Simulation summary

GFN1-xTB (tight binding) predicts that Ge5 Si11 (space group Cm, No. 8) has a theoretical largest energy gap near the Fermi level of 0.384 eV and a theoretical highest occupied to lowest unoccupied eigenvalue gap of 0.384 eV. hybrid DFT (HSE06) predicts that YCuW2O8 (space group P2/c) has a theoretical largest energy gap near the Fermi level of 2.438 eV and a theoretical highest occupied to lowest unoccupied eigenvalue gap of 2.438 eV. hybrid DFT (HSE06) predicts that Gd1 O4 Ta1 (space group P2/c, No. 13) has a theoretical largest energy gap near the Fermi level of 5.743 eV, a theoretical highest occupied to lowest unoccupied eigenvalue gap of 5.743 eV and a largest atomic spin magnetic moment of 6.940 μ_B. DFT-PBEsol predicts that molybdenum on the silicon site (Mo_Si) in sinoite (Si2N2O) (1 of 24 replaced) (remark: doubtful) has a theoretical largest energy gap near the Fermi level of 1.839 eV. hybrid DFT (HSE06) predicts that In3 Sc2 Te6 Y1 (space group C2/m, No. 12) has a theoretical largest energy gap near the Fermi level of 0.243 eV and a theoretical highest occupied to lowest unoccupied eigenvalue gap of 0.243 eV. hybrid DFT (HSE06) gives Si substituting for As (site 2 of 2) in In4PAs2Sb (space group I-4) (1 in 8) a theoretical largest energy gap near the Fermi level of 0.468 eV and a theoretical highest occupied to lowest unoccupied eigenvalue gap of 0.000 eV. DFT (r2SCAN) predicts that arsenic on the selenium site (As_Se) (site 2 of 3) in Pb6 Se5 Te1 (space group Pmmm, No. 47) (1 of 20 replaced) has a theoretical largest energy gap near the Fermi level of 0.482 eV and a theoretical highest occupied to lowest unoccupied eigenvalue gap of 0.000 eV. DSH predicts that arsenic on the copper site (As_Cu) in chalcopyrite CuBS2 (doped with 25% arsenic) has a theoretical largest energy gap near the Fermi level of 1.129 eV and a theoretical highest occupied to lowest unoccupied eigenvalue gap of 1.129 eV. Experimentally, undoped CuBS2 (I-42d) has a band gap of 3.61 eV (powder, UV-Vis diffuse reflectance). DD-RSH-CAM predicts that a neutral cesium monovacancy (V_Cs) in As1 Au1 Cs2 (space group Cmcm, No. 63) (32-atom host supercell) has a theoretical largest energy gap near the Fermi level of 1.252 eV and a largest atomic spin magnetic moment of 0.112 μ_B. hybrid DFT (HSE06) gives yttrium on the calcium site (Y_Ca) in Ca1 F1 Mg1 O4 V1 (space group C2/c, No. 15) (1 of 4 replaced) a theoretical largest energy gap near the Fermi level of 2.868 eV, a theoretical highest occupied to lowest unoccupied eigenvalue gap of 2.511 eV, a net spin magnetisation per cell of 1 μ_B and a largest atomic spin magnetic moment of 0.769 μ_B. evGW0@r²SCAN gives Ga1 In1 N2 (space group P-4m2, No. 115) a theoretical largest energy gap near the Fermi level of 1.057 eV and a theoretical highest occupied to lowest unoccupied eigenvalue gap of 1.057 eV. When In0.5Ga0.5N (alloy, wurtzite, P63mc) is measured, the band gap is 1.75 eV (film, 295 K, optical absorption). DFT-PBEsol gives a neutral Cd-on-Zn antisite in CdZnSe2 (space group I-42d) (32-atom cell) a theoretical largest energy gap near the Fermi level of 0.774 eV and a theoretical highest occupied to lowest unoccupied eigenvalue gap of 0.774 eV. Experimentally, undoped CdZnSe2 (alloy, F-43m) has a band gap of 2.1 eV (experimental value quoted from Adachi's 2009 compilation). MS0 gives Al3 Ga4 In1 P8 (space group Pm, No. 6) a theoretical largest energy gap near the Fermi level of 2.105 eV and a theoretical highest occupied to lowest unoccupied eigenvalue gap of 2.105 eV. hybrid DFT (HSE06) gives a neutral tin monovacancy (V_Sn) in Br6 Cs2 Hg1 Sn1 (space group Fm-3m, No. 225) (40-atom host supercell) a theoretical largest energy gap near the Fermi level of 0.699 eV and a largest atomic spin magnetic moment of 0.196 μ_B. hybrid DFT (HSE06) gives the neutral oxygen self-interstitial (O_i) in O1 P1 Sc1 Sr1 (space group Pmc21, No. 26) (32-atom host supercell) a theoretical largest energy gap near the Fermi level of 2.324 eV and a theoretical highest occupied to lowest unoccupied eigenvalue gap of 2.324 eV. DSH predicts that vanadium on the sulfur site in O4 Pd1 S1 (space group C2/c, No. 15) (1 of 8 replaced) has a theoretical largest energy gap near the Fermi level of 2.383 eV, a theoretical highest occupied to lowest unoccupied eigenvalue gap of 2.297 eV, a net spin magnetisation per cell of 1 μ_B and a largest atomic spin magnetic moment of 0.461 μ_B. DFT (LDA) predicts that the neutral zinc self-interstitial (Zn_i) in I1 Sb1 Zn1 (space group Cmcm, No. 63) (30-atom host supercell) has a theoretical largest energy gap near the Fermi level of 0.448 eV and a theoretical highest occupied to lowest unoccupied eigenvalue gap of 0.448 eV. DD-RSH-CAM gives bismuth on the magnesium site (Bi_Mg) in Ba1 H4 Mg1 (space group Cmcm, No. 63) (1 of 8 replaced) (remark: doubtful) a theoretical largest energy gap near the Fermi level of 1.686 eV. r²SCANh gives BeZn4S3Te2 (space group R3m) a theoretical largest energy gap near the Fermi level of 1.534 eV and a theoretical highest occupied to lowest unoccupied eigenvalue gap of 1.534 eV. DFT-PBEsol predicts that Pb substituting for Ga (6-fold site) in Ca2Ga2O5 (space group Ima2) (1 in 8) (remark: doubtful) has a theoretical largest energy gap near the Fermi level of 1.245 eV. DD-RSH-CAM predicts that zinc on the lithium site (Zn_Li) (site 3 of 3) in Li3 O4 Ta1 (space group P2/c, No. 13) (1 of 12 replaced) has a theoretical largest energy gap near the Fermi level of 5.441 eV, a theoretical highest occupied to lowest unoccupied eigenvalue gap of 0.000 eV, a net spin magnetisation per cell of 1 μ_B and a largest atomic spin magnetic moment of 0.254 μ_B. Experiment gives undoped Li3 O4 Ta1 (alloy, Fm-3m) a band gap of 4.65 eV. DFT (r2SCAN) gives silicon on the aluminum site (Si_Al) (site 1 of 2) in Al3 In2 N8 Sc3 (space group P2/m, No. 10) (1 of 6 replaced) a theoretical largest energy gap near the Fermi level of 2.019 eV and a theoretical highest occupied to lowest unoccupied eigenvalue gap of 0.000 eV. GFN1-xTB (tight binding) gives a neutral S vacancy in WSSe (space group Pnma) (24-atom cell) (remark: doubtful: it relaxed to a cell whose proportions differ from the given one's by over 8%) a theoretical largest energy gap near the Fermi level of 0.244 eV and a theoretical highest occupied to lowest unoccupied eigenvalue gap of 0.244 eV. Measurements on WSSe (P3m1) find an optical gap of 1.9 eV (film, 1 layer, 0 K, photoluminescence). hybrid DFT (HSE06) predicts that a neutral bromine monovacancy (V_Br) (site 1 of 3) in Br5 Li3 Tl2 (space group C2/m, No. 12) (30-atom host supercell) has a theoretical largest energy gap near the Fermi level of 2.749 eV, a theoretical highest occupied to lowest unoccupied eigenvalue gap of 0.443 eV, a net spin magnetisation per cell of 1 μ_B and a largest atomic spin magnetic moment of 0.063 μ_B.